Computed values

HSE06+D3(BJ) run on C14H4S12 [P-1, no. 2] finished: computed band gap = 1.99 eV
r2SCAN meta-GGA run on coesite (silicon dioxide), +1.6% biaxial strain in the (010) plane, other dimensions held finished: hole conductivity effective mass (directional harmonic mean) = 4.251 m_0, total energy per atom referenced to zero strain = 4.459 meV per atom, half-trace of the in-plane stress tensor (compression negative) = 4.482 GPa
PET-MAD-S 1.6 (machine-learned potential) run on cadmium(II) oxide (CdO) [P63mc, no. 186], at 16 GPa finished: V/N = 13.4 Å³ per atom; vs experiment: CdO (Fm-3m) at ambient pressure: volume 12.94 Å³/atom (diffraction)
DFT (PBEsol) run on AgAu5Ga2Bi2 [P3m1, no. 156] finished: density of states within about 0.2 eV of the Fermi energy = 0.373 states/eV per atom